Computed values

Sc6Al2N (Fm-3m) by r²SCAN -> mean atomic volume 19.4 Å^3/atom
Zr₅Te₄ (I4/m, tetragonal) by r²SCAN -> mean atomic volume 25.4 Å^3/atom [observed: volume = 24.74 Å³/atom (293 K, diffraction)]